PBE predicts that hexagonal KMo₃Se₃ (potassium molybdenum selenide) (P6₃/m) has a volume per atom of 24.0 Å³/atom.
LDA gives geikielite (magnesium titanate) a volume per atom of 9.9 Å³/atom. When it is measured, the volume is 10.25 Å³/atom (diffraction).
PBE predicts that InGa (Aem2) (+1.2% uniaxial strain along [001]) has a volume per atom of 25.5 Å³/atom.
PBE gives trigonal ZnSiCl₆ (P3̄) a volume per atom of 25.4 Å³/atom.